CuNi3O7 (P-1) was studied in r²SCAN, where its shear modulus μ equals 39 GPa and its modulus of elasticity equals 103 GPa.
Within r2SCAN+rVV10, Si7Se2 (I-4m2) is found to have a shear modulus μ of 29 GPa and a modulus of elasticity of 73 GPa.
Within r²SCAN, L12 ScAl3 (Pm-3m) is found to have a shear modulus μ of 80 GPa and a modulus of elasticity of 188 GPa. Measurements on ScAl3 (Pm-3m) find a shear modulus of 68 GPa and a Young's modulus of 164.2 GPa (polycrystal, ultrasonic pulse echo).
Within r²SCAN, VF2 (Pa-3) is found to have a shear modulus μ of 49 GPa and a modulus of elasticity of 129 GPa.
Within r2SCAN+rVV10, Na2ScIn3Te6 (R-3m) is found to have a shear modulus μ of 21 GPa and a modulus of elasticity of 53 GPa.
Within r2SCAN+rVV10, NaSbSeS (Cc) is found to have a shear modulus μ of 12 GPa and a modulus of elasticity of 30.2 GPa.
Within r²SCAN, Y4GaN3 (yttrium gallium nitride) (P6_3/mmc) is found to have a shear modulus μ of 84 GPa and a modulus of elasticity of 206 GPa.
Cs8Ga27Sb19 (cesium gallium antimonide) (R3) was studied in r2SCAN+rVV10, where its shear modulus μ equals 33 GPa and its modulus of elasticity equals 80 GPa.
La3ThSi8 (P6/mmm) was studied in r²SCAN, where its shear modulus μ equals 30.4 GPa and its modulus of elasticity equals 82 GPa.
Within r²SCAN, SiOS (I-43m) is found to have a shear modulus μ of 11 GPa and a modulus of elasticity of 24 GPa.
vanadyl molybdate (VMoO5) (P4/n) was studied in r²SCAN, where its shear modulus μ equals 41 GPa and its modulus of elasticity equals 84 GPa.
Within r²SCAN, X1-neodymium oxyorthosilicate is found to have a shear modulus μ of 53 GPa and a modulus of elasticity of 138 GPa.
sillimanite (Al2SiO5) (Pnma) was studied in r²SCAN, where its shear modulus μ equals 94 GPa and its modulus of elasticity equals 239 GPa. As measured, it has a shear modulus of 95.1 GPa (sillimanite, single crystal, Voigt average from single-crystal constants, Brillouin scattering) and a Young's modulus of 236 GPa (sillimanite, single crystal, isotropic average).
WC-type molybdenum monophosphide was studied in r²SCAN, where its shear modulus μ equals 146 GPa and its modulus of elasticity equals 363 GPa.
YScPo2 (P-3m1) was studied in r²SCAN, where its shear modulus μ equals 25 GPa and its modulus of elasticity equals 65 GPa.
Within r²SCAN, K3Na2LiP18 (P1) is found to have a shear modulus μ of 7 GPa and a modulus of elasticity of 19 GPa.
the Nb-Ga compound Nb3Ga (Cmcm) was studied in GGA-PBEsol, where its shear modulus μ equals 68 GPa and its modulus of elasticity equals 180 GPa.
Within r²SCAN, the Hf-Mo-Al compound Hf3MoAl2 (P-3m1) is found to have a shear modulus μ of 70 GPa and a modulus of elasticity of 180 GPa.
Th5Pb3B (thorium lead boride) (P6_3/mcm) was studied in r²SCAN, where its shear modulus μ equals 41 GPa and its modulus of elasticity equals 105 GPa.
B2P2O7F2 (P3) was studied in r²SCAN, where its shear modulus μ equals 26 GPa and its modulus of elasticity equals 62 GPa.
Within r²SCAN, Ca2MgPd2 (Immm) is found to have a shear modulus μ of 26 GPa and a modulus of elasticity of 68 GPa.
Ba3La2Ge2S4 (R-3m) was studied in r2SCAN+rVV10, where its shear modulus μ equals 33 GPa and its modulus of elasticity equals 84 GPa.
RaUO4 (radium uranium oxide) (Pbcm) was studied in r2SCAN+U, where its shear modulus μ equals 43 GPa and its modulus of elasticity equals 112 GPa.
Within r²SCAN, the V-W-Re compound V2WRe (P4_2/mmc) is found to have a shear modulus μ of 105 GPa and a modulus of elasticity of 279 GPa.
Within r²SCAN, the Fe-Al compound Fe2Al (I4/mmm) is found to have a shear modulus μ of 72 GPa and a modulus of elasticity of 187 GPa.
Within r2SCAN+U, La3BiFe4O12 (lanthanum bismuth iron oxide) (R3) is found to have a shear modulus μ of 76.5 GPa and a modulus of elasticity of 198 GPa.
Within r²SCAN, YZrONS (P-3m1) is found to have a shear modulus μ of 76 GPa and a modulus of elasticity of 194 GPa.
CaMnAlF7 (P2/m) was studied in r2SCAN+U, where its shear modulus μ equals 33 GPa and its modulus of elasticity equals 85 GPa.
Within r²SCAN, bismuth orthoarsenate (BiAsO4) (I4_1/a) is found to have a shear modulus μ of 43 GPa and a modulus of elasticity of 118 GPa.
Within r²SCAN, ZnIn3SnP5 (C222) is found to have a shear modulus μ of 37 GPa and a modulus of elasticity of 95 GPa.
CaTiSiF2 (P3m1) was studied in r²SCAN, where its shear modulus μ equals 35 GPa and its modulus of elasticity equals 91 GPa.
FePtSb6 (iron platinum antimonide) (Pn-3) was studied in r²SCAN, where its shear modulus μ equals 65 GPa and its modulus of elasticity equals 158 GPa.